formula	space group	system	experiment	theory	remark	volume [Å³/atom]
orthorhombic strontium indium sulfide	Cccm	-	SrIn2S4 (Fddd): volume = 25.66 Å³/atom (diffraction)	GGA-PBE	-	26.8
tetragonal SrCaMn₂Bi₄	P4mm	uniaxial [100] strain of -1.2%	-	GGA-PBEsol	not the ground state	27.2